Computed values

Within r2SCAN meta-GGA, monoclinic BiScS₃ in #11 is found to have a hole mass (harmonic mean over directions) of 0.572 m_e.

monoclinic RhScBr₆ in #5 was studied in HSE06+D3, where its calculated band gap equals 3.03 eV.

Within PET-OMat-S (machine-learned potential), rhombohedral ZnScAsSe in #160 is found to have an elastic constant C44 of 8.52 GPa, a Poisson's ratio (Hill average) of 0.388, a longitudinal speed of sound in a polycrystal of 4.018 km/s, a transverse speed of sound in a polycrystal of 1.717 km/s and an elastic Debye temperature of 194.1 K.

Within BLYP+U, monoclinic ordered CuGaS₀.₅Te₁.₅ in #5 (shear strain of +5.4% between the [100] and [010] directions) is found to have an energy relative to the unstrained cell of 7.939 meV/atom and a shear stress of 1.696 GPa.

BeHg3S4 in I-42m was studied in PET-OMAD-S (machine-learned potential) (remark: without LO-TO splitting), where its highest zone-center phonon equals 502 cm-1.

Within N12, rhombohedral Zn₃In₂Se₆ in #146 (remark: doubtful: it includes the strain energy of another functional's geometry) is found to have a formation energy of -0.55 eV/atom.

Within vdW-DF3-opt1, Ti4ZnInO2 in P-6m2 is found to have a volume of 13.4 Å³/atom.

tetragonal BaScNi₂Si₂ in #99 was studied in r2SCAN meta-GGA, where its density of states within about 0.2 eV of the Fermi level equals 0.756 states/eV per atom, its shear modulus (Hill average) equals 28.58 GPa, its Young's modulus (Hill average) equals 71.61 GPa, its elastic constant C11 equals 127.8 GPa, its elastic constant C12 equals 18.18 GPa and its elastic constant C13 equals 33.41 GPa.

Within PET-OMAD-S (machine-learned potential), orthorhombic ZrMo₃C₂N₂ in #47 (remark: without LO-TO splitting) is found to have a highest zone-center phonon of 657 cm-1.

Within HSE06 hybrid DFT, tetragonal ordered Ta₂Si₀.₇₅Ge₀.₂₅ in #89 is found to have a lowest optical phonon at the zone centre (negative if imaginary) of 97.93 cm⁻¹.

Within MACE-MPA-0 (machine-learned potential), Ba3As2P4N8O6 in P-1 (-2.4% uniaxial strain along [001]) is found to have a volume of 13.8 Å³/atom.

cubic Pd₂Al₃Sn in #224 was studied in HSE06 hybrid DFT, where its density of states within about 0.4 eV of the Fermi level equals 0.303 states/eV per atom, its shear modulus (Hill average) equals 39.10 GPa, its Young's modulus (Hill average) equals 105.4 GPa, its highest zone-centre vibration of the computed cell equals 265.4 cm⁻¹, its Poisson's ratio (Hill average) equals 0.348 and its longitudinal speed of sound in a polycrystal equals 5.197 km/s.

TiRu4Pt in F-43m was studied in r2SCAN meta-GGA, where its volume equals 14.9 Å³/atom.

La3CoAl3Si2 in P-62m was studied in DFT (PBEsol), where its formation energy equals -0.60 eV/atom.

cubic ordered TaW₀.₅Mo₀.₅ in #216 was studied in AM05, where its density of states within about 0.2 eV of the Fermi level equals 0.689 states/eV per atom and its mean Fermi velocity equals 6.923 10⁵ m/s.

hexagonal BN was studied in r²SCAN+rVV10, where its volume equals 8.8 Å³/atom. In the lab, it shows a volume of 9.04 Å³/atom (diffraction).